Simulation summary

Crystal; Space group; Case; lab value; Theory; Result
NaGeB₃; #8; -; -; DFT-r2SCAN; electronic permittivity by r2SCAN 7.82
Ag5SbS4; Cmc21; -; band gap = 1.6 eV (stephanite); DD-r2SCANH with spin-orbit coupling; calculated band gap 1.65 eV
FeOF; #63; -; -; r2SCAN+U; net moment 0.00 μB/atom
weberite-type Na₂NiInF₇; #62; -; -; r2SCAN+U; "density 4.19 g/cm³; energy above competing phases -10 meV/atom"
zirconium cobalt phosphide (ZrCoP); #62; double counting: fixed, kelvin: 600; -; PBEsol+DMFT at 600 K with a fixed double counting; magnetic ions' share of the states at the poorer edge of the gap by DMFT, taken as 0 if there is no gap or a wide band sets it 0.0 %
A15 V₃Sn; -; -; -; DFT-PBE; "density 7.38 g/cm³; energy above competing phases -46 meV/atom; cohesive energy 4.89 eV/atom; states at Fermi level 1.72 per eV per atom"
Cd₂B₂O₅; #7; -; Cd2B2O5 (P1): volume = 11.68 Å³/atom (diffraction); DFT-r2SCAN; volume 11.3 Å³/atom
Zr5S9Cl2; C2/m; compare: mixture; -; BEEF-vdW against the same mixture; energy in BEEF-vdW above the mixture of its competing phases 37 meV per atom
barium copper aluminum sulfide (Ba₂CuAlS₄); #82; -; -; DFT-HSE06; "calculated least direct gap 2.67 eV; density 4.17 g/cm³; energy above competing phases 99 meV/atom"
terbium niobium oxide (TbNbO₄); #141; -; -; DFT-r2SCAN; energy of formation -3.36 eV/atom
Ge₂HS₄Cl; #1; -; -; r2SCAN+D4; "calculated excess of a free layer's least direct gap over its band gap 0.00 eV; depth of a free layer's highest filled level below the vacuum's 6.84 eV; step in the vacuum level across a free layer 0.33 eV; calculated excess of a free layer's band gap over the crystal's 0.27 eV; net moment of a free layer 0 μB per nm²"
Li₂TiGeO₅; #31; -; -; DFT-HSE06; calculated least direct gap 5.81 eV
ArSi₃O₆; #166; -; -; DFT-r2SCAN; "density 2.39 g/cm³; energy above competing phases 34 meV/atom; cohesive energy 5.79 eV/atom"
strontium silver tin telluride (SrAg₂SnTe₄); #121; -; -; r2SCAN+rVV10; net moment 0.00 μB/atom
HgCdAsBr₂; #14; -; -; r2SCAN+rVV10; net moment 0.00 μB/atom
LiMnS2; C2/m; -; -; DFT-r2SCAN; volume 16.4 Å³/atom
BaCdAsF; #129; -; -; DFT-r2SCAN; energy of formation -2.09 eV/atom
intermetallic V₄W₃Os₅; #123; -; -; DFT-r2SCAN; "density 16.66 g/cm³; cohesive energy 7.08 eV/atom; states at Fermi level 0.63 per eV per atom"
Ba2LuBiO6; R-3; -; -; DFT-HSE06; calculated band gap 3.57 eV
NaGaSi₂N₄; #7; -; -; DFT-r2SCAN; energy of formation -0.99 eV/atom
Ag₃P₂O₇; #35; -; -; DFT-r2SCAN; "largest atomic moment 0.31 μB; magnetisation 0.00 T; lead of parallel spins over the best other order -25 meV per magnetic atom"
SrSiF₆; #166; -; -; G0W0 from r2SCAN; calculated excess of the least direct gap over the band gap by G0W0, before the exciton 0.00 eV
Rb2TaNbSe6; Cm; -; -; r2SCAN+rVV10; "density 5.38 g/cm³; cohesive energy 4.43 eV/atom; states at Fermi level 0.074 per eV per atom"
Hg3AsS4Cl; R3m; -; -; r2SCAN+rVV10; volume 26.3 Å³/atom